Within r2SCAN+D3(BJ), W4S3Se5 in No. 156 (+1.2% biaxial strain in the (0001) plane) is found to have a strain component in the direction normal to (0001) of -0.463 %. BaSrSn in No. 129 was studied in HSE12, where its average volume per atom equals 42.8 Å³ per atom. Within DFT-PBEsol, α-elemental boron (-0.75% uniaxial strain along [11-20]) (remark: without LO-TO splitting) is found to have a top zone-centre optical mode of 1186 cm^-1. Sr2Zn4InGaGe2 in Amm2 was studied in DFT-PBEsol, where its ΔE_f equals -0.38 eV per atom. Within DFT-r2SCAN, WAlO4 in No. 12 (+3% shear strain between [100] and [010]) is found to have a strain energy of 4.325 meV/atom and a shearing stress of 4.651 GPa. Cs2MgZnSTe2 in No. 8 was studied in TASK, where its electron band mass equals 0.44 m_e. V4Mo in R-3m (at 16 GPa) was studied in DFT-PBEsol, where its softest optical mode frequency at q = 0 (negative if unstable) equals 227.0 cm^-1. Within mBEEF, CsGeO6I in No. 149 (remark: doubtful) is found to have a directional harmonic mean hole mass ⟨1/m_h*⟩⁻¹ of 3.564 m_e. Sn3TeS2Se3 in No. 156 (on the lattice of Pt3TeS2Se3) was studied in LDA (VWN), where its mean density of states in a window of roughly ±0.2 eV centred on E_F equals 0.221 states/eV per atom. Measurements on CuBr (F-43m) at ambient pressure find a highest zone-centre phonon of 135 cm⁻¹ (77 K, inelastic neutron scattering). Within DFT-PBEsol, γ-CuBr in F-43m (at 0.5 GPa) (remark: without LO-TO splitting) is found to have a top zone-centre optical mode of 149 cm^-1. Within TASK, CsMg4P3 in No. 123 is found to have a directional harmonic mean hole mass ⟨1/m_h*⟩⁻¹ of 1.347 m_e. Within DFT-PBEsol, In2GaAlN4 in No. 156 (remark: without LO-TO splitting) is found to have a top zone-centre optical mode of 734 cm^-1.